First-principles data

Calculations on an atomically thin sheet of SnBiSbTe$_{4}$ in R-3m, No. 166 (1L) with rVV10 yield an energy of formation of -0.15 eV/atom.
With GGA-PBE, we obtain for sodium lithium carbonate (NaLiCO$_{3}$) in C2/m, No. 12 an energy of formation of -1.75 eV/atom.
With DFT-LDA, we obtain for Ni$_{6}$Al$_{5}$In$_{4}$ in R3, No. 146 (remark: doubtful: it includes the strain energy of another functional's geometry) an energy of formation of -0.38 eV/atom.
With rVV10, we obtain for an atomically thin sheet of NbMoS$_{4}$ in Cm, No. 8 (1L) an energy of formation of -0.97 eV/atom.
With GGA-PBEsol, we obtain for CsCl-type SmCd in Pm-3m an energy of formation of -0.35 eV/atom.
Calculations on Ti$_{6}$CN$_{5}$ in C2/m, No. 12 with GGA-PBEsol (remark: doubtful: it includes the strain energy of another functional's geometry) yield an energy of formation of -1.98 eV/atom.
With rVV10, we obtain for an atomically thin sheet of In$_{2}$SeS in P6$_{3}$mc, No. 186 (1L) an energy of formation of -0.47 eV/atom.
With PET-OMat-S (machine-learned potential), we obtain for Ta2NbGe3Si3 in C2 an energy of formation of -0.36 eV/atom.
With PBE+D3(BJ), we obtain for an atomically thin sheet of diarsenic triselenide (As$_{2}$Se$_{3}$) in C2/m, No. 12 (1L) an energy of formation of -0.02 eV/atom.
Calculations on a sheet of PtSSe in P21/m (1 layer) with PET-OMat-S (machine-learned potential) (remark: doubtful: it includes the strain energy of another functional's geometry) yield an energy of formation of -0.38 eV/atom.
With GGA-PBEsol, we obtain for Fe$_{6}$Co$_{5}$Ni in Pmmm, No. 47 an energy of formation of 0.00 eV/atom.
With LAK, we obtain for LaYTaNbO$_{8}$ in C2, No. 5 (remark: doubtful: it includes the strain energy of another functional's geometry) an energy of formation of -3.59 eV/atom.
With MACE-MPA-0 (machine-learned potential), we obtain for Mg3ZnO4 in R-3m an energy of formation of -2.48 eV/atom.
Calculations on RuNiSi in P-62m, No. 189 with r²SCAN yield an energy of formation of -0.35 eV/atom.
Calculations on In$_{3}$Ga$_{5}$As$_{8}$ in Amm2, No. 38 with r²SCAN (remark: doubtful: it includes the strain energy of another functional's geometry) yield an energy of formation of -0.41 eV/atom.
With SevenNet-l3i5 (machine-learned potential), we obtain for Ge$_{4}$O$_{2}$SeTe in Pm, No. 6 (remark: doubtful: it includes the strain energy of another functional's geometry) an energy of formation of -0.50 eV/atom.
Calculations on hexagonal Pb2RbAsBr2 in P-6m2, no. 187 with optB88-vdW (remark: doubtful: it includes the strain energy of another functional's geometry) yield an energy of formation of -1.08 eV/atom.
Calculations on a sheet of HfSnSe2Te2 in Pm (1 layer) with DFT-LDA yield an energy of formation of -0.56 eV/atom.
Calculations on TiCrN$_{2}$ in P4/mmm, No. 123 with DFT-LDA (remark: doubtful: it includes the strain energy of another functional's geometry) yield an energy of formation of -1.37 eV/atom.
With r2SCAN+rVV10, we obtain for NiRu in P4/mmm, No. 123 (remark: doubtful: it includes the strain energy of another functional's geometry) an energy of formation of 0.18 eV/atom.
Calculations on Co$_{4}$C in Pm-3m, No. 221 with GGA-PBE yield an energy of formation of 0.19 eV/atom.
Calculations on antimony selenide iodide (SbSeI) in Pnma, No. 62 with PBE+D3(BJ) yield an energy of formation of -0.48 eV/atom. Experimentally, it has a formation enthalpy of -77.31 kJ/mol (powder, 298 K, electromotive force).
Calculations on In$_{5}$P$_{2}$Sb$_{3}$ in Imm2, No. 44 with PET-MAD-S 1.6 (machine-learned potential) yield an energy of formation of -0.26 eV/atom.
Calculations on Fe$_{3}$Ni$_{2}$ in C2/m, No. 12 with GGA-PBE (remark: doubtful: it includes the strain energy of another functional's geometry) yield an energy of formation of 0.01 eV/atom.